Simulation summary

Task: estimate the r2SCAN result for Au2HfPtSr in P21/m.
Answer: V/N 22.1 Å^3/atom

Q: What does r2SCAN give for Ga2O6Ru in C2/m?
A: The V/N is 12.0 Å^3/atom.

Q: What does r2SCAN+rVV10 give for Ba4Sb2Te in I-42d?
A: The V/N is 40.7 Å^3/atom.

Task: estimate the r2SCAN result for ScCo2Pt in R-3m.
Answer: E_f -0.49 eV atom⁻¹

Q: What does r2SCAN+DMFT at 600 K with a fixed double counting give for Hf3Co4Pd2In3 in I4/mmm (double counting: fixed, bands: r2scan, kelvin: 600)?
A: The magnetic-ion share of the DMFT DOS at the gap edge where that share is smaller (0 if gapless or if a wide band sets the gap) is 0.00 %.

Q: What does HSE06 give for B5HfO20Ta3W in I41md?
A: The HSE06 Young's modulus is 426 GPa, the G_HSE06 is 169 GPa and the bulk modulus is 296 GPa.

Task: estimate the r2SCAN result for BaY3InSi2 in Pnma.
Answer: density ρ 4.92 g/cm^3, ΔE vs. competing phases 114 meV per atom, cohesive energy (E_coh) 4.36 eV atom⁻¹ and N(E_F) 0.67 per eV per atom

Q: What does r2SCAN+rVV10 give for Bi2GeMg in P-3m1?
A: The net spin moment is 0.00 μB per atom.

Task: estimate the r2SCAN+rVV10 result for ordered In0.5Ga1.5Se3 in P-3m1.
Answer: V/N 23.7 Å^3/atom

Q: What does HSE06 give for CaCr2Te4 in Fd-3m?
A: The calculated smallest direct band-gap energy E_g,dir is 1.41 eV.

Q: What does r2SCAN give for Mg10Si3O14F4 in Pnnm?
A: The net spin moment is 0.00 μB per atom.

Q: What does r2SCAN+rVV10 give for Cu2Se2Tl in I4/mmm?
A: The E_f is -0.31 eV atom⁻¹.
In the lab, it shows a formation enthalpy of -118.6 kJ/mol (298 K, EMF of cells with a Cu+ solid electrolyte).

Q: What does r2SCAN+rVV10 give for AlBO5Si in P-1?
A: The net spin moment is 0.00 μB per atom.

Q: What does HSE06 give for Cu2O4Y in C2/c?
A: The site magnetic moment (max.) is 0.71 μB, the saturation magnetization is 0.00 T and the min(E_non-FM) − E_FM is -2 meV per magnetic atom.

Q: What does r2SCAN+U give for NiO in P63/mmc?
A: The largest altermagnetic band splitting is 0.52 eV, the average AM spin splitting is 0.111 eV and the energy gain of the most stable altermagnetic configuration over the lowest non-altermagnetic one is 34.2 meV per magnetic atom.

Q: What does r2SCAN give for AlScSi2Yb in P42/mnm?
A: The net spin moment is 0.00 μB per atom.

Q: What does r2SCAN+U give for a (201)-oriented Mn3O4Sr surface in Cc?
A: The surface formation energy is 0.90 J/m².

Q: What does r2SCAN+rVV10 give for Ga3CrTe6 in P21/m (remark: the magnetic order is undecided)?
A: The site magnetic moment (max.) is 3.19 μB and the min(E_non-FM) − E_FM is 0.0 meV per magnetic atom.

Q: What does r2SCAN+U+rVV10 give for Fe3(OH)9·H2O in P21?
A: The calculated electronic band gap is 2.53 eV.

Task: estimate the r2SCAN result for Ba3MoOSe4 in P-1.
Answer: E_f -1.99 eV atom⁻¹

Q: What does the learned potential PET-OMATPES, at its own relaxed structure and not DFT's give for CoNi2P2 in P-3m1?
A: The mean atomic volume of the MLFF-optimized structure is 12.74 Å^3/atom, the MLFF-predicted E_form after MLFF relaxation is -0.382 eV atom⁻¹ and the energy relative to competing phases from a machine-learning potential at its own optimized geometries is 129 meV per atom.

Q: What does r2SCAN give for K2Mg2O6Te in C2/m?
A: The V/N is 13.8 Å^3/atom.

Task: estimate the r2SCAN result for a (100)-oriented CaCu2O2 surface in I41/amd (remark: may be polar).
Answer: surface formation energy 0.98 J/m²

Q: What does r2SCAN+rVV10 give for At3O4P in P2/c?
A: The density ρ is 6.26 g/cm^3 and the ΔE vs. competing phases is -76 meV per atom.